Calculated properties

| Formula | Space group | System | measured | Method | Result |
|---|---|---|---|---|---|
| Ga2TeSe | P63mc | S substituting for Se, 1 in 8 | - | r²SCAN+D3(BJ) | a-axis length 3.911 Å; lattice parameter c 16.56 Å; average of the 3 shortest interatomic distances from the doping site 2.410 Å; relative variation of the volume per atom -0.646 % |
| monoclinic Sn2Pb3S5 | C2/m | - | - | DFT (r2SCAN) | a-axis length 13.87 Å; unit cell dimension b 4.180 Å; lattice parameter c 10.24 Å; volumetric mass density 6.551 g/cm^3; average nearest-neighbor distance ⟨dNN⟩ 2.923 Å; angle β between the conventional lattice vectors a and c 119.5 deg |
| h-Al2Ti | - | - | a = 3.959, b = 12.094, c = 4.032 Å (diffraction, on the paper's own axes); Al2Ti (I41/amd): density 3.512 g/cm³ (X-ray density) | DFT (LDA) | a-axis length 3.863 Å; unit cell dimension b 11.95 Å; lattice parameter c 3.928 Å; volumetric mass density 3.731 g/cm^3; average nearest-neighbor distance ⟨dNN⟩ 2.683 Å; minimum interatomic distance 2.668 Å |
| orthorhombic GeSiO4 | Cmmm | substitutional F on the O site (next to 1 Ge and 2 Si), 1 in 16 | - | DFT (PBE) | a-axis length 6.137 Å; unit cell dimension b 6.381 Å; lattice parameter c 2.856 Å; average of the 3 shortest interatomic distances from the doping site 2.080 Å; relative variation of the volume per atom 4.375 % |
| layered LiCoO2 | R-3m | Zn substituting for Co, 1 in 7 | - | DFT (PBEsol) | a-axis length 2.834 Å; lattice parameter c 13.90 Å; average of the 6 shortest interatomic distances from the doping site 2.058 Å; relative variation of the volume per atom 2.144 % |
| rutile titanium(IV) oxide | - | - | a = 4.594 Å (rutile) | DFT (PBE) | a-axis length 4.645 Å; lattice parameter c 2.965 Å |
| SnSiO4 | Pc | Sb substituting for Si, 1 in 4 | - | DFT (LDA) | a-axis length 5.468 Å; unit cell dimension b 8.490 Å; lattice parameter c 4.092 Å; average of the 4 shortest interatomic distances from the doping site 1.916 Å; relative variation of the volume per atom 3.991 % |
| hexagonal caesium nickel chloride | P6_3/mmc | substitutional Cu on the Ni site, 12.5% Cu | - | DFT (PBEsol) | a-axis length 7.100 Å; lattice parameter c 5.862 Å; average of the 6 shortest interatomic distances from the doping site 2.426 Å; relative variation of the volume per atom 0.437 % |
| 4H(b)-tantalum(IV) selenide | - | - | a = 3.455, c = 25.149 Å (diffraction); TaSe2 (2H, P63/mmc): density 8.66 g/cm³ | PBE+D3(BJ) | a-axis length 3.433 Å; lattice parameter c 24.55 Å; volumetric mass density 8.983 g/cm^3; average nearest-neighbor distance ⟨dNN⟩ 2.595 Å; mean layer spacing 6.138 Å |
| cubic strontium titanium trioxide | Pm-3m | substitutional Ba on the Sr site, 1 in 8 | - | DFT (PBEsol) | a-axis length 3.907 Å; average of the 12 shortest interatomic distances from the doping site 2.800 Å; relative variation of the volume per atom 0.894 % |
| A15 OsMo3 | Pm-3n | - | a = 4.969 Å (A15) | DFT (r2SCAN) | a-axis length 4.975 Å |
| BiSbSe2Te | - | nanosheet | - | DFT (PBEsol) | a-axis length 4.135 Å; unit cell dimension b 7.172 Å; out-of-plane distance between the outermost atoms 7.220 Å |
| WMo2Te6 | P3m1 | Re substituting for Mo (site 2 of 2), 1 in 8 | - | rev-vdW-DF2 | a-axis length 3.539 Å; average of the 6 shortest interatomic distances from the doping site 2.702 Å; relative variation of the volume per atom -0.104 % |
| trigonal GeSi3C3Sn | P3m1 | substitutional Sb on the Ge site, 1 in 4 | - | DFT (PBE) | a-axis length 3.306 Å; lattice parameter c 12.28 Å; average of the 4 shortest interatomic distances from the doping site 2.656 Å; relative variation of the volume per atom 1.338 % |
| InGa2As3 | P3m1 | - | - | DFT (PBE) | a-axis length 4.176 Å; lattice parameter c 10.25 Å |
| monoclinic NbTa2N3 | Cm | substitutional C on the N site (next to 1 Nb and 5 Ta), 16.7% C | - | DFT (PBEsol) | a-axis length 7.659 Å; unit cell dimension b 2.944 Å; lattice parameter c 5.840 Å; average of the 6 shortest interatomic distances from the doping site 2.219 Å; relative variation of the volume per atom 0.797 % |
| La3Pd3As4 | I-43d | Zn substituting for Pd, 16.7% Zn | - | DFT (r2SCAN) | a-axis length 9.643 Å; average of the 8 shortest interatomic distances from the doping site 2.806 Å; relative variation of the volume per atom 0.129 % |
| tetragonal ditantalum silicide | I4/mcm | - | a = 6.157, c = 5.039 Å (Al2Cu type, tetragonal), density 13.54 g/cm³ (tetragonal, X-ray density) | DFT (PBE) | a-axis length 6.195 Å; lattice parameter c 5.087 Å; volumetric mass density 13.27 g/cm^3; average nearest-neighbor distance ⟨dNN⟩ 2.611 Å; minimum interatomic distance 2.544 Å |
| rhombohedral SnSi6Ge7 | R3 | substitutional Bi on the Ge site (site 3 of 3), 1 in 21 | - | DFT (PBEsol) | a-axis length 10.56 Å; lattice parameter c 9.762 Å; average of the 4 shortest interatomic distances from the doping site 2.714 Å; relative variation of the volume per atom 1.483 % |
| monoclinic AlScCu2O4 | P2/m | substitutional Cd on the Cu site (4-fold site), 12.5% Cd | - | DFT (PBEsol) | a-axis length 5.280 Å; unit cell dimension b 3.017 Å; lattice parameter c 6.035 Å; average of the 2 shortest interatomic distances from the doping site 2.111 Å; relative variation of the volume per atom 1.751 % |
| trigonal Ga4SeS3 | P3m1 | - | - | PBE+D3(BJ) | a-axis length 3.652 Å; lattice parameter c 15.58 Å |
| beta-manganese(II) pyrovanadate | - | substitutional Ti on the vanadium site, 16.7% Ti | - | DFT (PBE) | a-axis length 6.401 Å; unit cell dimension b 8.721 Å; lattice parameter c 5.084 Å; average of the 4 shortest interatomic distances from the doping site 1.854 Å; relative variation of the volume per atom -0.277 % |
| trigonal ZnMg3O4 | P3m1 | - | - | DFT (LDA) | a-axis length 3.213 Å; lattice parameter c 10.30 Å; volumetric mass density 3.647 g/cm^3; average nearest-neighbor distance ⟨dNN⟩ 1.953 Å; minimum interatomic distance 1.945 Å |
| Cs2NaAlCl6 | Fm-3m | - | - | DFT (PBEsol) | a-axis length 10.21 Å |